Computed values

Q: What does PET-MAD-S 1.6 (machine-learned potential) give for VCoSi in Amm2 (biaxial ε∥ = +1.5%, (001) plane)?
A: The cell volume per atom is 11.8 Å³/atom.
When unstrained VCoSi (Pnma) is measured, the volume is 12.23 Å³/atom (293 K, diffraction).

Task: estimate the HSE06@PBE result for Ta2O5 (tantalum(V) oxide) in Pmmn (+1.5% strain along [010], no Poisson relaxation).
Answer: calculated band gap 4.05 eV
As measured, unstrained Ta2O5 (phase not stated) has a band gap of 4.0 eV.